Simulation summary

Crystal  Space group  System  Theory  Remark  Result  lab value
orthorhombic lead technetium oxide (PbTcO$_{3}$)  Imma  -  HSE06  -  largest atomic moment 1.63 μB; magnetisation 0.00 T; lead of parallel spins over the best other order -273 meV per magnetic atom  -
tetragonal aluminum vanadium oxide (AlVO$_{4}$)  I-4  -  r2SCAN  -  volume 20.4 Å³/atom  -
BaCo2O4  Cmc21  -  r2SCAN  -  largest atomic moment 2.54 μB; magnetisation 0.00 T; lead of parallel spins over the best other order -262 meV per magnetic atom  -
V7Mn8Si  R3m  -  r2SCAN  -  shear modulus 81 GPa; Young's modulus 190 GPa  -
monoclinic RbNaCoMnSe$_{3}$  P2$_{1}$/c  -  r2SCAN  -  volume 26.1 Å³/atom  -
orthorhombic intermetallic Ca$_{3}$Ru  Cmmm  -  r2SCAN  the magnetic order is undecided  magnetic moment 0.03 μB/atom  -
triclinic barium silver tungsten telluride (Ba$_{2}$Ag$_{2}$WTe$_{5}$)  P-1  -  r2SCAN  -  volume 33.2 Å³/atom  -
Li5Ni6O9  P1  -  r2SCAN+U  -  density 5.05 g/cm³; energy above competing phases 38 meV/atom  -
LaCu3AlTc3O12  R-3  -  HSE06  -  volume 10.4 Å³/atom  -
tetragonal gallium niobium oxide (GaNbO$_{4}$)  I4$_{1}$/a  -  r2SCAN  -  density 6.25 g/cm³; energy above competing phases 32 meV/atom; cohesive energy 5.97 eV/atom  -
PdTe2  P-3m1  -  r2SCAN  -  highest vibration at Γ, without the longitudinal shift 179 cm⁻¹  -
triclinic rhodium fluoride (Rh$_{3}$F$_{4}$)  P1  -  r2SCAN  -  density 7.54 g/cm³; energy above competing phases 75 meV/atom; cohesive energy 4.14 eV/atom; states at Fermi level 0.32 per eV per atom  -
NaMnVF7  Cc  -  r2SCAN+U  the magnetic order is undecided  largest atomic moment 4.15 μB; magnetisation 0.00 T; lead of parallel spins over the best other order -4.5 meV per magnetic atom  -
BaZr2F10  C2/c  -  r2SCAN  -  shear modulus 16 GPa; Young's modulus 42 GPa  -
monoclinic SbS$_{2}$  P2$_{1}$  -  G0W0 with spin-orbit coupling  -  calculated band gap 1.90 eV  -
tetragonal Ga$_{2}$SiTe$_{5}$  P4$_{3}$  -  r2SCAN+rVV10  -  formation energy -0.26 eV/atom  -
BiIn3Te6  P-31c  -  r2SCAN+rVV10  -  density 4.87 g/cm³; cohesive energy 2.88 eV/atom  -
Mg2PdPt  P4/mmm  -  r2SCAN  -  magnetic moment 0.00 μB/atom  -
BeFeS2  R3m  -  HSE06  -  calculated least direct gap 2.68 eV  -
orthorhombic LiCoO2  Pna2_1  -  r2SCAN+U  -  formation energy -1.55 eV/atom  LiCoO2 (R-3m): formation enthalpy -678.1 kJ/mol (powder, 298 K, high-temperature oxide melt drop solution calorimetry)
rock-salt MgSe  -  -  r2SCAN, Reuss's bound at 300 K  -  Reuss bulk modulus at 300 K by r2SCAN 62.4 GPa  bulk modulus 62.8 GPa (powder, energy-dispersive X-ray diffraction under pressure)
cubic intermetallic FeCo$_{2}$Zn  Fm-3m  double counting: fixed, bands: r2scan, kelvin: 600  r2SCAN+DMFT at 600 K with a fixed double counting, paramagnetic  -  paramagnet's gap by DMFT 0.0 eV; paramagnet's largest lasting local moment along one axis by DMFT 2.46 μB; largest instantaneous local moment along one axis by DMFT 2.70 μB  -
orthorhombic SmGdCrNiSi$_{4}$(1 0 1) surface  Pmmn  -  r2SCAN  -  work function 3.03 eV  -
orthorhombic intermetallic CaIrAl$_{2}$  Cmcm  -  r2SCAN  -  calculated band gap 0.00 eV  -
TiO(SO3)  Pnma  -  r2SCAN+U+rVV10  -  calculated least direct gap 2.50 eV  -
orthorhombic Sr$_{2}$SbF  Cmce  -  r2SCAN  -  formation energy -2.29 eV/atom  -
tetragonal intermetallic Ta$_{6}$Re$_{4}$Au  I4/mmm  -  r2SCAN  -  magnetic moment 0.00 μB/atom  -
monoclinic ruthenium oxide (Ru$_{2}$O$_{5}$)  C2/c  -  r2SCAN+U  -  formation energy -0.83 eV/atom  -
tetragonal intermetallic Co$_{3}$Pd$_{4}$  I4/mmm  -  r2SCAN  the magnetic order is undecided  magnetic moment 1.02 μB/atom  -
monoclinic tantalum silicide (Ta$_{4}$Si)  P2$_{1}$/m  -  r2SCAN  -  volume 17.0 Å³/atom  -
monoclinic GeSb$_{2}$Se$_{6}$  C2/c  -  r2SCAN+rVV10  -  density 4.96 g/cm³; energy above competing phases 16 meV/atom; cohesive energy 3.12 eV/atom  -
rhombohedral AuCr$_{2}$SbO$_{4}$  R-3m  -  r2SCAN+U+rVV10  -  formation energy -1.59 eV/atom  -